formula, space group, case, functional, remark, theoretical band gap [eV], lab value
Al₃InN₄, "P4̄3m, cubic", -, DFT (r2SCAN), -, 3.01, -
β-tin nitride, -, -, LAK, -, 0.64, "Sn3N4 (γ, spinel, Fd-3m): band gap = 1.6 eV (direct, approximate)"
In₅P₂As₃(112̄0) surface, "R3m, rhombohedral", 8.6 Å film, rev-vdW-DF2, -, 0.88, "In5P2As3 (alloy, F-43m): band gap = 0.79 eV (film, 77 K, photoluminescence)"
c-silicon(1 1 0) surface, -, "5.8 Å film, hydrogen-capped", hybrid DFT (HSE06), -, 2.22, "bulk Si (crystalline, Fd-3m): band gap = 1.1 eV"
TiSi2, -, "(001) film, about 9 Å thick, with Ta for the outermost Ti", DFT (PBEsol), -, 0.00, -
NbP, P-6m2, "(11-20) surface, 6.7 Å film", DFT (PBE), -, 0.00, "bulk NbP (non-centrosymmetric tetragonal, I41md): band gap = 0 eV (metallic, no gap)"
Ga₄Te₃Se, -, two-dimensional crystal, PBE+D3(BJ), -, 1.42, -
Cs2SnI6, Fm-3m, "(111) surface, 13.9 Å film", DFT (LDA), -, 0.00, -
CdI2-type platinum diselenide, -, "two-dimensional crystal, 1 layer", DFT (LDA), -, 1.27, "PtSe2 (1T, P-3m1): optical gap = 0.83 eV (few layers, 2 layers, 4.5 K, spectroscopic ellipsometry)"
Au₂As₂P, "C2/m, monoclinic", -, WC, -, 0.00, -
Hg2SiO4, Fddd, -, PBE+D3, -, 1.51, -
nickel (Ni), "Fm3̄m, cubic", "(0 0 1) facet, 8.7 Å film", WC, -, 0.00, "bulk Ni (Fm-3m): band gap = 0 eV (a metal, no gap)"
Si₂GeO₆, "C2, monoclinic", -, DFT (r2SCAN), -, 5.51, -
chalcopyrite CuTlSe₂(1 1 0) surface, -, 6.2 Å film, revPBE, -, 0.29, -
Hf₂ZrS₄Te₂, "C2/m, monoclinic", -, vdW-DF-C09, doubtful: the gap is so narrow that the bands may be crossed or inverted, 0.07, -
Cd3SSeTe, Cm, "(010) surface, 8.7 Å film", AM05, -, 1.68, -
Si₅CGe₄(112̄0) surface, "R3m, rhombohedral", 3.8 Å film, DFT (r2SCAN), -, 0.65, -
In, I4/mmm, "(001) surface, 18.3 Å film", DFT (PBE), -, 0.00, "bulk In (I4/mmm): band gap = 0 eV (a metal, no gap)"
CdZnSSe(112̄0) surface, "P3m1, trigonal", 8.2 Å film, DFT (PBE), -, 1.81, "Cd0.5Zn0.5S0.5Se0.5 (wurtzite, P63mc): band gap = 2.43 eV (film, 300 K, optical transmission)"
BST50 (BaSrTi₂O₆), "Imm2, orthorhombic", -, B3LYP, -, 3.94, "Ba0.5Sr0.5TiO3 (alloy, Pm-3m): optical gap = 3.2 eV (film, spin-coated at 8000 rpm on Si, annealed at 850 C, Tauc plot from reflectance)"
Sb2Te3, R-3m, "sheet, 3 layers", r²SCAN+rVV10, -, 0.30, bulk Sb2Te3 (R-3m): band gap = 0.28 eV
HfTiS4, P2/m, "sheet, 2 layers", PBE+D3(BJ), -, 0.30, -
CoRuSi₄, "Pmmn, orthorhombic", -, DFT (LDA), -, 0.00, -
titanium dioxide (TiO₂), "P3₂21, trigonal", "(101̄1) facet, 3.9 Å film", DFT (PBE), -, 2.71, "bulk TiO2 (anatase, I41/amd): band gap = 3.2 eV"
wurtzite cadmium telluride(112̄0) surface, -, 9.2 Å film, hybrid DFT (HSE06), -, 2.48, "CdTe (P63mc): band gap = 1.47 eV (film, UV-Vis absorption)"
KRbHfCl6, F-43m, -, GW (G0W0 from PBE), -, 6.96, -
YScN₂(1 1 0) surface, "P4/mmm, tetragonal", 9.5 Å film, DFT (PBE), doubtful: the gap is so narrow that the bands may be crossed or inverted, 0.14, -
Cd2ZnSe3, I-4m2, "(100) surface, 8.5 Å film", HSE06@PBE, -, 2.19, "bulk Cd2ZnSe3 (alloy, P63mc): band gap = 1.99 eV (295 K, photoluminescence)"
NbW₂S₄Se₂, "Cm, monoclinic", -, PBE+D3(BJ), -, 0.00, -
diplatinum silicide (Pt₂Si), "P6̄2m, hexagonal", -, AM05, -, 0.00, -
AlBN2, P3m1, "(11-20) surface, 4.3 Å film", PW91, -, 1.82, -
rock-salt ZnO, Fm-3m, -, HSE06@PBE, -, 2.44, ZnO (P63mc): band gap = 3.4 eV